DFT results

GGA-PBEsol gives the WMoC (10-10) surface (P-3m1, #164) (7.9 Å thick layer) a work function of 3.87 eV.

GGA-PBEsol gives γ-MnO2 (C2/m) (remark: not the ground state) a volume per atom of 9.6 Å3/atom. Experimentally, it has a volume of 9.73 Å³/atom (diffraction).

BEEF-vdW predicts that I(Se) (site 5 of 5) in Hg6SSe5 (P1, #1) (1 of 10 replaced) (remark: doubtful: it includes the strain energy of another functional's geometry) has an energy of substitution of -0.26 eV.

GGA-PBEsol gives a neutral Zn vacancy (next to 2 S and 2 Te) in Zn3S2Te (Imm2) (30-atom cell) a calculated energy separation between the highest filled and lowest empty states of 0.342 eV.

HSE predicts that Al(In) (q = 0) in ordered In0.25Ga0.5Al0.25As (Pmm2, #25) (32-atom cell, μ_i = μ_i(pure element)) (remark: doubtful: it includes the strain energy of another functional's geometry) has a defect formation enthalpy ΔH_f of -0.61 eV.

DFT-LDA gives In(Hg) in Cu2HgGeSe2Te2 (C2, #5) (1 of 4 replaced) (remark: doubtful: it includes the strain energy of another functional's geometry) an energy of substitution of -0.08 eV.

vdW-DF2 gives Co4CuNi3P4 (I-42m, #121) (remark: doubtful: it includes the strain energy of another functional's geometry) a formation energy of -0.09 eV/atom.

HSE06+D3 predicts that a two-dimensional structure of HfTeSe4 (C2/m, #12) (1L nanosheet) has a calculated minimum direct band gap of 1.499 eV.

DFT-LDA gives Ni6InPdSn3Sb (Pmm2) a formation energy of -0.25 eV/atom.

rev-vdW-DF2 gives the (110) surface of YSc4 (I4/mmm) (9.3 Å film) (remark: doubtful: it includes the strain energy of another functional's geometry) an E_surf of 1.18 J/m^2.

GGA-PBEsol predicts that ordered Ba0.5Ca1.5Ge (Pmc2_1, #26) (remark: without LO-TO splitting) has a highest phonon wavenumber at q = 0 (without LO–TO splitting) of 207 cm⁻¹.

EAM (force field) gives Pd2NiAu (P4/mmm, #123) a volume per atom of 14.5 Å3/atom.